C6H13N3O11P2Zn2 (P-1): theory against experiment

Volume
- calculated, r2SCAN+rVV10: 9.53 Å³/atom
- experiment: 9.92 Å³/atom (293 K, diffraction)